Calculated properties

Al5P4As (Cm), neutral phosphorus vacancy (site 3 of 4), 50-atom cell by DD-r2SCANH => theoretical width of the largest electronic gap close to E_F 1.331 eV, total magnetization of the cell 1 Bohr magnetons, largest local spin magnetic moment μ_spin 0.128 Bohr magnetons
potassium niobate (Pm) by HSE06 hybrid DFT => theoretical width of the largest electronic gap close to E_F 3.423 eV, theoretical electronic gap between occupied and empty levels 3.423 eV
SrGeP2O8 (C2/m), Sn substituting for P, 1 in 8 by HSE06 hybrid DFT => theoretical width of the largest electronic gap close to E_F 3.195 eV, theoretical electronic gap between occupied and empty levels 2.275 eV, total magnetization of the cell 1 Bohr magnetons, largest local spin magnetic moment μ_spin 0.814 Bohr magnetons
barium mercury tin sulfide (BaHgSnS4) (Ama2), cesium substituting for barium, 1 in 4 by HSE06 hybrid DFT => theoretical width of the largest electronic gap close to E_F 2.842 eV; vs lab value: undoped BaHgSnS4 (Ama2): band gap 2.77 eV (powder)
yttrium gallium aluminum nitride (YGa2AlN4) (Pmm2), sulfur substituting for nitrogen (next to 2 Al and 2 Ga), 25% S by HSE06 hybrid DFT => theoretical width of the largest electronic gap close to E_F 1.652 eV, theoretical electronic gap between occupied and empty levels 0.000 eV
Li2PbGeS3Se (Cm), neutral Se-on-Pb antisite, 32-atom cell by HSE06 hybrid DFT => theoretical width of the largest electronic gap close to E_F 2.279 eV, theoretical electronic gap between occupied and empty levels 2.279 eV
Ge2Si3 (Imma), neutral silicon interstitial, 50-atom cell by r2SCAN-L => theoretical width of the largest electronic gap close to E_F 0.607 eV, theoretical electronic gap between occupied and empty levels 0.000 eV
Ca3Al2P4 (C2/c), Pb substituting for Al, 1 in 8 by N12 => theoretical width of the largest electronic gap close to E_F 0.577 eV, theoretical electronic gap between occupied and empty levels 0.019 eV
MgGa2SiN4 (I-42m), In substituting for Ga, 1 in 10 by r2SCAN meta-GGA => theoretical width of the largest electronic gap close to E_F 3.101 eV, theoretical electronic gap between occupied and empty levels 3.101 eV
platinum nickel oxide (PtNi3O6) (R3), neutral oxygen vacancy (site 2 of 2), 40-atom cell by HSE06 hybrid DFT => theoretical width of the largest electronic gap close to E_F 1.166 eV, theoretical electronic gap between occupied and empty levels 1.166 eV, total magnetization of the cell 0.000 Bohr magnetons, largest local spin magnetic moment μ_spin 1.727 Bohr magnetons
Zn6SeTe5 (Cm) by HSE06 hybrid DFT => theoretical width of the largest electronic gap close to E_F 1.891 eV, theoretical electronic gap between occupied and empty levels 1.891 eV
SnSb4Se7 (P-3m1), bromine substituting for selenium (site 4 of 4), 1 in 28 by HSE06 hybrid DFT => theoretical width of the largest electronic gap close to E_F 0.210 eV, theoretical electronic gap between occupied and empty levels 0.000 eV
HfSn4S2Se8 (P3m1), phosphorus substituting for sulfur (site 2 of 2), 12.5% P by CAM-B3LYP (remark: doubtful) => theoretical width of the largest electronic gap close to E_F 2.483 eV
orthorhombic calcium stannate, phosphorus substituting for oxygen (next to 2 Ca and 2 Sn), 1 in 24 by PBE0-1/3 => theoretical width of the largest electronic gap close to E_F 3.494 eV, theoretical electronic gap between occupied and empty levels 3.494 eV, total magnetization of the cell 1 Bohr magnetons, largest local spin magnetic moment μ_spin 0.509 Bohr magnetons; vs lab value: undoped CaSnO3 (Pnma): band gap 4.4 eV (powder, diffuse reflectance)
Ga8Te3Se5, arsenic substituting for selenium (site 1 of 5) in a sheet, 10% As by HISS => theoretical width of the largest electronic gap close to E_F 1.406 eV, theoretical electronic gap between occupied and empty levels 1.011 eV, total magnetization of the cell 1 Bohr magnetons, largest local spin magnetic moment μ_spin 0.349 Bohr magnetons
yttrium scandium indium nitride (Y2ScInN4) (Pmm2) by HSE06 hybrid DFT => theoretical width of the largest electronic gap close to E_F 1.834 eV, theoretical electronic gap between occupied and empty levels 1.834 eV